Simulation summary

* tetragonal MnPt9Au2 [P4/mmm]: optB88-vdW net magnetization 0.4 μB per atom
* trigonal FeCo9Pt2 [P3m1], +1% isotropic strain within the (11-20) plane: MACE-MPA-0 (machine-learned potential) elastic strain energy 2.666 meV/atom, mean biaxial stress (tension positive) 3.496 GPa
* hexagonal HfPo [P63/mmc]: PBEsol elastic stiffness c13 62.03 GPa, elastic stiffness c33 175.4 GPa, elastic stiffness c44 69.84 GPa, Poisson's ratio (Voigt–Reuss–Hill average) 0.233, v_L (polycrystal) 3.586 km/s, transverse sound velocity v_t of the polycrystalline aggregate 2.115 km/s
* thoreaulite (SnTa2O6): r2SCAN E_f -2.8 eV atom⁻¹
* MgPd5Cu2 [I4/mmm]: r2SCAN elastic stiffness c33 178.8 GPa, elastic stiffness c44 82.04 GPa, Poisson's ratio (Voigt–Reuss–Hill average) 0.363, v_L (polycrystal) 4.686 km/s, transverse sound velocity v_t of the polycrystalline aggregate 2.172 km/s, Debye temperature from elastic constants 300.6 K
* carbon dioxide-III [Cmce], under 2 GPa pressure: r2SCAN m_e* 0.72 m₀
* rhombohedral ordered Hg0.4Mg0.6S0.8Se0.2 [R3m], fixed Pb2Mg3S4Se cell: PBEsol (remark: doubtful: the gap is so narrow that the bands may be inverted) m_e* 0.07 m₀
* monoclinic indium disilicate [C2/m]: PBEsol minimum distance from Si to its nearest neighbors 1.620 Å, distance from Si to its farthest first-shell neighbor 1.646 Å
* tetragonal RuAl2 [I4/mmm], +2% strain along [110], no Poisson relaxation: WC calculated band-gap energy 0.0 eV [experiment: unstrained RuAl2 (Fddd): band gap 0.3 eV (polycrystal, 95% dense, Arrhenius fit of resistivity above 500 K)]
* rhombohedral MgSn3C4N8 [R-3m]: HSE06 atomic volume 15 Å³/atom
* rhombohedral SrBi2SnO6 [R3], -0.8% isotropic strain within the (10-10) plane: HSE06 (remark: doubtful: the cells may differ in a second way, such as a distortion that only some of them made, so their differences needn't come from the stated change) calculated band-gap energy 4.4 eV
* rhombohedral W7Co6 [R-3m], +2.4% isotropic strain within the (10-10) plane: HSEsol electronic DOS in a window of about ±0.4 eV centered on the Fermi energy 0.518 states/eV per atom